Calculated properties

According to r2SCAN, WMoN2 (Pmm2) has a density of states within about 0.2 eV of the Fermi level of 0.519 states/eV per atom and a mean Fermi velocity of 5.561 10⁵ m/s. At the SevenNet-l3i5 (machine-learned potential) level, Al3Ta3N8 (P-6) shows a bulk modulus of 130 GPa. According to LAK, Al4Te2SeS (P3m1) (on the lattice of Ga4Te2SeS) has a calculated band gap of 1.2 eV. According to TPSS, InBN2 (Cm) has a density of states within about 0.2 eV of the Fermi level of 0.031 states/eV per atom. At the MACE-MPA-0 (machine-learned potential) level, GaAl4As4Sb (R3m) shows a volume of 24 Å³ per atom. At the WC level, body-centered cubic platinum shows a calculated band gap of 0.0 eV. Experiment gives Pt (Fm-3m) a band gap of 0 eV (a metal, no gap). At the PBE level, Ru5Co (P-3m1) shows a formation energy of 0.1 eV per atom. At the PBE+D3(BJ) level, SbB2As3 (P-3m1) shows a density of 5.828 g/cm³, a mean distance to the nearest neighbour of 2.105 Å, a lattice constant a of 3.354 Å, a lattice constant c of 21.53 Å and a mean distance from the Sb site to its first shell of neighbours of 2.286 Å. According to LAK, ReSSe (P-6m2) has a calculated band gap of 0.0 eV. As measured, ReSSe (alloy, P-1) has an optical gap of 1.39 eV (exciton peak in optical absorption). At the PBEsol level, Ta2MoVC4 (R-3m) (+1% biaxial strain in the (0001) plane) shows a density of states within about 0.2 eV of the Fermi level of 0.359 states/eV per atom, an energy relative to the unstrained cell of 3.853 meV/atom and a mean in-plane stress, positive in tension of 6.232 GPa. According to r2SCAN, GaAlSb2 (P3m1) has a volume of 29 Å³ per atom. According to r2SCAN, MnAg (Pm-3m) (remark: not the ground state) has a formation energy of 0.1 eV per atom.